{"compound": "BaCaF2Cl2", "space_group": "P4mm", "system": "uniaxial strain ε = -0.8% along [001]", "method": "SevenNet-0 (machine-learned potential)", "volume [Å³/atom]": 20.8}
{"compound": "Ga2AlBN4", "space_group": "Pm", "system": "biaxial ε_∥ = -2%, (001) plane", "method": "HSE06@PBE", "calculated smallest direct gap [eV]": 3.540}
{"compound": "TaNbN2", "space_group": "P-6", "method": "MACE-MPA-0 (machine-learned potential)", "elastic constant C44 [GPa]": 94.44, "Poisson's ratio (Hill average)": 0.376, "longitudinal speed of sound in a polycrystal [km/s]": 6.603, "transverse speed of sound in a polycrystal [km/s]": 2.942, "elastic Debye temperature [K]": 439.7}
{"compound": "Li3FeN2", "space_group": "Ibam", "system": "uniaxial strain ε = -1% along [010]", "method": "PET-OMat-S (machine-learned potential)", "energy relative to the unstrained cell [meV/atom]": 0.611, "uniaxial stress, positive in tension [GPa]": -2.154}
{"compound": "LaTaO4", "space_group": "Cmmm", "system": "in the unit cell of YTaO4", "method": "PBEsol", "calculated smallest direct gap [eV]": 3.004}
{"compound": "InAl2AsSb2", "space_group": "P3m1", "method": "PET-OMAD-S (machine-learned potential)", "shear modulus (Hill average) [GPa]": 25.13, "Young's modulus (Hill average) [GPa]": 64.59, "elastic constant C11 [GPa]": 84.46, "elastic constant C12 [GPa]": 32.56, "elastic constant C13 [GPa]": 28.85, "elastic constant C33 [GPa]": 102.0}
{"compound": "AuCuSbBi", "space_group": "P3m1", "method": "PBEsol", "density of states within about 0.2 eV of the Fermi level [states/eV per atom]": 0.389, "Drude plasma energy (mean over directions) [eV]": 7.454, "Drude plasma energy (in the basal plane) [eV]": 7.654, "Drude plasma energy (along c) [eV]": 7.038, "resistivity times mean free path, ρλ (mean over directions) [10⁻¹⁶ Ω m²]": 9.776, "resistivity times mean free path, ρλ (in the basal plane) [10⁻¹⁶ Ω m²]": 9.245}
{"compound": "Ti5WC3", "space_group": "Cm", "method": "PBEsol", "calculated band gap [eV]": 0.00}
{"compound": "PdS2", "space_group": "Pa-3", "system": "in the unit cell of PdSe2", "method": "PBEsol", "density of states within about 0.4 eV of the Fermi level [states/eV per atom]": 0.606}
{"compound": "KCoO2", "space_group": "Cmme", "system": "biaxial ε_∥ = +2%, (110) plane", "method": "PBEsol", "volume [Å³/atom]": 14.3, "measured": "unstrained KCoO2 (P4/nmm): volume 14.36 Å³/atom (diffraction)"}
{"compound": "CsAlSe2", "space_group": "Fd-3m", "method": "PBEsol", "shear modulus (Hill average) [GPa]": 6.35, "Young's modulus (Hill average) [GPa]": 17.81, "elastic constant C11 [GPa]": 34.51, "elastic constant C12 [GPa]": 28.72, "elastic constant C44 [GPa]": 10.65}
{"compound": "wurtzite Si0.5Ge0.5", "space_group": "P6_3mc", "system": "uniaxial strain ε = +2.4% along [11-20]", "method": "PET-OMAD-S (machine-learned potential)", "volume [Å³/atom]": 21.5}